As measured, bulk SrO (rock-salt, Fm-3m) has a band gap of 5.9 eV. With PBEsol, we obtain for the rocksalt strontium monoxide (110) surface (#225) (3.6 Å thick) a calculated energy band gap of 1.94 eV.

Calculations on the AgAl (101̄0) surface (#164) (10.3 Å thick) with PBE (remark: doubtful) yield a N(E) within ~0.2 eV of E_F of 0.394 states/eV per atom.

Calculations on the (100) surface of SnGeSi4 (Imm2) (8.1 Å film, hydrogen-capped) with PBE yield an ionisation energy of 4.49 eV.

Calculations on the (11-20) surface of LaY2LuO6 (P3m1) (5.5 Å film) with r2SCAN yield an ionisation energy of 4.16 eV.

Calculations on the wurtzite indium mononitride (101̄0) surface (12.4 Å thick) with MS2 yield an ionisation energy of 5.21 eV.

With r2SCAN, we obtain for a neutral Co vacancy in CoTiF6 (Fm-3m) (32-atom cell) (remark: not the ground state) an average nearest-neighbor outward relaxation at the defect site of 0.104 angstrom and a maximum atomic displacement in the host lattice of 0.104 angstrom.

Experiment gives Bi2Te3 (R-3m) an ionisation energy of 5.3 eV (photoemission threshold). Calculations on a 2D slab of dibismuth tritelluride (Bi₂Te₃) (#166) (2 monolayers) with HSE06@PBE yield an ionisation energy of 5.08 eV.

Calculations on In3GaSe3S (Cm) with SevenNet-l3i5+D3(BJ) (machine-learned potential) (remark: without LO-TO splitting) yield a maximum zone-center phonon frequency (no LO-TO splitting) of 267 cm^-1.

With HSE06@PBE, we obtain for the Li₃PS₂Se₂ (110) surface (#42) (8.7 Å thick) (remark: doubtful: the step to a band edge, which was taken from another method's bands, may not hold here) an ionisation energy of 6.59 eV.

Calculations on Ge substituting for Sb (site 2 of 2) in Ga₃As₂Sb (#156) (1 out of 6) with LDA (remark: doubtful: it includes the strain energy of another functional's geometry) yield a substitution energy E_sub of 0.30 eV.

Calculations on the NaNbSe₂ (112̄0) surface (#194) (3.5 Å thick) with PBEsol (remark: doubtful) yield a work function of 4.02 eV.

Calculations on the Mg₅ZnO₆ (100) surface (#12) (12.7 Å thick) with PBEsol yield an ionisation energy of 5.06 eV.

Calculations on TiMoN₂ (#164) with PBE yield an elastic tensor component C13 of 170.0 GPa, an elastic tensor component C33 of 747.1 GPa and an elastic tensor component C44 of 247.1 GPa.

Calculations on CdHgTe₂ (#160) with PBEsol yield a volume of 34.4 Å3/atom.

Calculations on Ti2Ga (P63/mmc) with r2SCAN+SOC yield a N(E) within ~0.4 eV of E_F of 0.973 states/eV per atom.

Calculations on Hf₂Zr₂SiGe₃O₁₆ (#115) with SevenNet-0 (machine-learned potential) yield a volume of 11.8 Å3/atom.

With PBE, we obtain for N substituting for C (next to 2 C and 2 Si) in carborundum (SiC) (#8) (1 out of 15) a substitution energy E_sub of -1.10 eV.

With PBE, we obtain for VOTe (Cmmm) a N(E) within ~0.2 eV of E_F of 0.739 states/eV per atom, a spin polarization around the Fermi energy of 75.93 % and a largest single-site spin moment (m_max) of 1.481 μ_B.

Calculations on a 2D slab of I-copper tungsten sulfide (#121) (4 monolayers) with r2SCAN+D3(BJ) yield an electron affinity of 4.18 eV.

Calculations on BaCaGa₄P₄ (#164) with PET-MAD-S 1.6 (machine-learned potential) yield a K_0 of 62 GPa.

With PBEsol, we obtain for the (100) surface of MoAs2 (I4/mmm) (8.4 Å film) a ⟨d_NN⟩ of 2.623 angstrom, a slab thickness between the outermost nuclei of 6.831 angstrom and a minimum interatomic distance of 2.519 angstrom.

Calculations on TaPO₅ (#129) with r2SCAN yield a ΔH_f of -2.79 eV atom⁻¹.

Calculations on Hf3TiN2 (Amm2) with PET-OMat-S (machine-learned potential) (remark: without LO-TO splitting) yield a maximum zone-center phonon frequency (no LO-TO splitting) of 547 cm^-1.

Calculations on the SnGeO₄ (100) surface (#65) (6.5 Å thick) with PBE yield a γ_surf of 0.79 J/m².

With LAK, we obtain for a 2D slab of ZrSSe (#12) (1 monolayer) an electron affinity of 5.19 eV.

With LDA, we obtain for neutral Al on the Ti site in Ti₂AlC MAX phase (32-atom host supercell, chemical potentials taken from the elemental phases) (remark: doubtful: it includes the strain energy of another functional's geometry) a formation energy of 1.85 eV.

Experiment gives InMnO3 (P63cm) an ordered moment of 3.25 μB (for Mn, at 1.5 K, by neutron diffraction, on a powder). Calculations on InMnO₃ (#194) with PBE (remark: not the ground state) yield a N(E) within ~0.4 eV of E_F of 0.168 states/eV per atom, a spin polarization around the Fermi energy of -3.14 % and a largest single-site spin moment (m_max) of 3.393 μ_B.

With PET-OMat-S (machine-learned potential), we obtain for Cu₄Zr₃Pd (#229) a ΔH_f of -0.11 eV atom⁻¹.

With PBE, we obtain for the Fe₂Ni (101̄0) surface (#164) (14.0 Å thick) a N(E) within ~0.2 eV of E_F of 1.093 states/eV per atom, a spin polarization around the Fermi energy of -65.85 % and a largest single-site spin moment (m_max) of 2.827 μ_B.

With PBE+D3(BJ), we obtain for Y₂C₂IBr (#8) a N(E) within ~0.2 eV of E_F of 0.286 states/eV per atom.

With SCAN, we obtain for Al₃GaN₂P₂ (#6) (remark: doubtful: it includes the strain energy of another functional's geometry) an enthalpy of mixing ΔH_mix from the Pmn21 end members Ga₂NP and Al₂NP of 35.61 meV/atom.

Calculations on a sheet of MoSeTe (P63mc) (4 layers) with PBE+D3(BJ) yield an energy of cleavage of 0.70 J/m².